Task: estimate the WC result for ordered Hf0.5Zr0.5N [P-3m1, No. 164] (P-3m1 ordering, 12% unlike pairs).
Answer: electronic density of states near the Fermi level (within about 0.4 eV) 0.266 states/eV per atom

Q: What does optB86b-vdW give for zinc-blende Si0.5Ge0.5?
A: The m_h* (harmonic average over directions) is 0.143 m₀.

Task: estimate the PBE+U result for RbNiSn3O8 [Cm].
Answer: largest on-site spin moment 1.470 Bohr magnetons

Task: estimate the GGA-PBE result for Ru2Co3Cu5 [P-6m2, No. 187] ((10-10) biaxial strain, ε_∥ = +2%, ε_⊥ = 0).
Answer: mean nearest-neighbor separation 2.585 Å, d_min(Cu–first shell) 2.606 Å and first-shell Cu bond distance (max.) 2.657 Å

Q: What does r²SCAN give for HfZn [Pm-3m]?
A: The volume per atom is 17.7 Å3/atom.

Q: What does rev-vdW-DF2 give for B2NP [P3m1, No. 156]?
A: The electronic density of states near the Fermi level (within about 0.4 eV) is 0.232 states/eV per atom.

Q: What does GGA-PBEsol give for ordered Mg0.5Zn0.5O [R-3m, No. 166] (ε_[11-20] = -1%, uniaxial)?
A: The static dielectric constant κ is 16.2.

Q: What does EAM (force field) give for TiAl [P-6m2] (-3% biaxial strain in the (0001) plane) (remark: without LO-TO splitting)?
A: The highest optical phonon frequency at Γ is 289 cm^-1.

Q: What does PET-MAD-S 1.6 (machine-learned potential) give for NaCaLaBr6 [P312, No. 149]?
A: The Hill-averaged shear modulus G_H is 10.99 GPa, the Young's modulus (Voigt–Reuss–Hill average) is 28.52 GPa, the elastic modulus C11 is 35.82 GPa, the elastic modulus C12 is 17.66 GPa, the elastic modulus C13 is 17.75 GPa and the elastic modulus C33 is 33.76 GPa.

Task: estimate the LDA result for VSn3S6Se2 [P2/m, No. 10] (biaxially strained by +1.6% in the (001) plane).
Answer: electronic density of states near the Fermi level (within about 0.4 eV) 0.394 states/eV per atom, spin polarization near E_F 40.33 % and largest on-site spin moment 0.866 Bohr magnetons

Task: estimate the GGA-PBE result for 3C-silicon carbide [F-43m, No. 216].
Answer: calculated E_g^dir 4.538 eV
Measurements on it find a smallest direct gap of 6.0 eV (cubic, 300 K).

Q: What does SevenNet-0+D3(BJ) (machine-learned potential) give for Si4N4SO [Cm, No. 8]?
A: The formation enthalpy is -1.39 eV per atom.

Q: What does LDA give for LaYSc2O6 [Cm, No. 8]?
A: The cell parameter a is 13.19 Å, the unit cell dimension b is 3.422 Å, the cell length c is 6.341 Å, the ρ_calc is 5.426 g/cm3, the mean nearest-neighbor separation is 2.085 Å and the conventional unit-cell parameter β is 117.8 degrees.

Task: estimate the PET-OMAD-S (machine-learned potential) result for Mg3Ag13 [P4mm, No. 99] (biaxially strained by -1% in the (001) plane).
Answer: ΔE vs. the undeformed cell 1.185 meV/atom and avg. in-plane stress (+ = tension) -1.177 GPa

Q: What does GGA-PBEsol give for NaSbOSe [R3m, No. 160] (remark: without LO-TO splitting)?
A: The highest optical phonon frequency at Γ is 283 cm^-1.

Q: What does PET-OMAD-S (machine-learned potential) give for SrGa2 [P6/mmm] (+1.6% uniaxial strain along [1-100])?
A: The ΔE vs. the undeformed cell is 1.615 meV/atom and the axial stress under uniaxial loading (tensile positive) is 1.279 GPa.

Q: What does rev-vdW-DF2 give for SnZnO2 [Pm] (at 2 GPa)?
A: The first-shell O bond distance (max.) is 2.131 Å and the relative change in volume ΔV/V_0 is -11.12 %.

Q: What does PBE0@PBE give for an atomically thin sheet of PbSnO2 (biaxially strained in plane by +0.8%)?
A: The calculated E_g^dir is 4.089 eV.

Task: estimate the GGA-PBE result for Ge5Si3 [P3m1].
Answer: volume per atom 22.5 Å3/atom

Task: estimate the r2SCAN+D3(BJ) result for InBAsSb [R3m, No. 160].
Answer: volume per atom 22.9 Å3/atom

Task: estimate the MACE-MPA-0 (machine-learned potential) result for ScZnAlO4 [R3m, No. 160] ((0001) biaxial strain, ε_∥ = -3%, ε_⊥ = 0).
Answer: lowest q = 0 optical phonon frequency ν_opt (minus sign if imaginary) 105.0 cm^-1

Task: estimate the GGA-PBE result for ScNi2In [Fm-3m].
Answer: B_0 119 GPa

Q: What does WC give for FeCoMnNi [Pmmm, No. 47] (remark: not the ground state)?
A: The net magnetization is 1.02 μ_B/atom.
In the lab, FeCoMnNi (fcc, Fm-3m) shows a saturation moment per atom of 0.19 μB (as-cast, not at 0 K).

Q: What does GGA-PBEsol give for Hf2ZrSiS8 [Pmm2, No. 25] (P = 4.5 GPa)?
A: The cell parameter a is 4.831 Å, the unit cell dimension b is 7.102 Å, the cell length c is 6.836 Å, the ρ_calc is 5.188 g/cm3, the mean nearest-neighbor separation is 2.343 Å and the ⟨d_NN⟩ (Si site, 8-fold coordination) is 2.637 Å.

Task: estimate the LDA result for an atomically thin sheet of bismuth telluride (biaxially strained in plane by +1.5%).
Answer: electron affinity (EA) 4.84 eV

Task: estimate the GGA-PBE result for Mg2PCl [R3m] (+2.4% biaxial strain in the (0001) plane).
Answer: perpendicular strain ε_⊥ along the (0001) normal -2.639 %

Q: What does GGA-PBE give for Ca2Fe2Ge [C2]?
A: The largest on-site spin moment is 2.040 Bohr magnetons.

Q: What does rev-vdW-DF2 give for Ge4SSe2Te [Pm] (+1.5% uniaxial strain along [010])?
A: The m_h* (harmonic average over directions) is 0.301 m₀, the ΔE vs. the undeformed cell is 0.822 meV/atom and the axial stress under uniaxial loading (tensile positive) is 0.724 GPa.

Task: estimate the GGA-PBE result for wurtzite HgS [P63mc] (remark: doubtful).
Answer: Hill-averaged shear modulus G_H 14.85 GPa, Young's modulus (Voigt–Reuss–Hill average) 40.53 GPa, elastic modulus C11 71.85 GPa, elastic modulus C12 44.66 GPa, elastic modulus C13 34.08 GPa and elastic modulus C33 80.90 GPa

Task: estimate the r²SCAN result for TaGeSi [Fdd2, No. 43] (ε_[100] = +0.5%, uniaxial).
Answer: cell parameter a 4.890 Å, unit cell dimension b 8.688 Å, cell length c 8.725 Å, ρ_calc 10.10 g/cm3, mean nearest-neighbor separation 2.567 Å and d_min(Si–first shell) 2.535 Å

Q: What does PET-OMat-S (machine-learned potential) give for FePtNi [P3m1, No. 156]?
A: The elastic modulus C44 is 68.60 GPa, the polycrystalline Poisson's ratio ν (Hill average) is 0.311, the polycrystalline longitudinal sound velocity is 4.834 km/s, the polycrystalline shear wave velocity is 2.534 km/s and the θ_D from elastic constants is 358.4 K.

Q: What does r²SCAN give for CaMg2Bi2 [P-3m1, No. 164] (ε_[0001] = +3%, uniaxial)?
A: The m_h* (harmonic average over directions) is 0.157 m₀, the ΔE vs. the undeformed cell is 4.946 meV/atom and the axial stress under uniaxial loading (tensile positive) is 1.785 GPa.
When unstrained CaMg2Bi2 (P-3m1) is measured, the hole mass is 0.46 m_e (single crystal, density-of-states mass from room-temperature Seebeck and Hall data).